Simulation summary

Compound	Space group	Case	Theory	Remark	Result	measured
CuO	P42/mmc	-	BLYP	-	lowest optical-branch frequency at the BZ center (negative for an imaginary mode) 175.7 cm-1	-
Ga₃PdRh₂	P4/mmm	-	HSE06 hybrid DFT	-	theoretical bandgap 0.00 eV	-
Cu₂O	Pn3̄m	-	DFT-LDA	doubtful: it includes the strain energy of another functional's geometry	formation enthalpy -0.48 eV per atom	formation enthalpy -169 kJ/mol (298 K)
Ba₂Se₅Si	Cm	-	DFT-LDA	-	formation enthalpy -1.21 eV per atom	-
BiMg₄N₆Nb	Cm	-	B3LYP	-	theoretical bandgap 2.97 eV	-
InMnPd₂	Fm3̄m	-	LAK	-	DOS within ~0.2 eV of EF 0.412 states/eV per atom; Fermi-surface average of vF 8.730 10⁵ m/s; spin polarization ratio near the Fermi energy -15.43 %; max. atomic spin moment ms 4.261 Bohr magnetons	ordered moment 4.3 μB (cubic, for Mn, 4.2 K)
CdCl₃Rb	P6₃/mmc	-	PET-MAD-S 1.6 (machine-learned potential)	-	V/N 29.0 Å^3/atom	CdCl3Rb (Pnma): volume 26.90 Å³/atom (diffraction)
Mg₅Sr	F4̄3m	-	DFT (PBEsol)	-	lattice constant a 8.631 Å; density 2.161 g/cm^3; avg. NN distance rNN 3.220 Å	-
M'-O₄TaY	-	(010) biaxial strain, ε = -1.5%	r2SCAN+SOC	-	E_strain 6.434 meV/atom; mean in-plane normal stress in the tension-positive convention -5.696 GPa	-
S₄Te₂Zr₃	P3m1	(0001) biaxial strain, ε = -2%	rVV10	-	lowest optical-branch frequency at the BZ center (negative for an imaginary mode) 20.66 cm-1	-
MgHfN2	I41/amd	+1.2% uniaxial strain along [100]	PET-OMat-S (machine-learned potential)	-	E_strain 1.697 meV/atom; applied uniaxial stress (σ > 0 for tension) 3.998 GPa	-
CuHfPt₂	I4/mmm	-	rSCAN	-	DOS within ~0.2 eV of EF 0.348 states/eV per atom; Fermi-surface average of vF 6.097 10⁵ m/s	-
BiGa₂LaO₆	Imm2	at the lattice parameters of LaBiAl₂O₆	DFT (PBEsol)	without LO-TO splitting	highest optical phonon frequency at Γ 781 cm-1	-
InPt₂Sr₂	Immm	-	PET-OMat-S (machine-learned potential)	-	formation enthalpy -0.79 eV per atom	-
BiLuO₂Y	I4mm	-	r2SCAN meta-GGA	-	V/N 19.6 Å^3/atom	-
huanzalaite (MgO₄W)	-	+3.38% shear deformation between [100] and [010]	r2SCAN meta-GGA	-	avg. NN distance rNN 1.867 Å; minimum distance from O to its nearest neighbors 1.783 Å; d_max from O to its first coordination shell 2.189 Å	-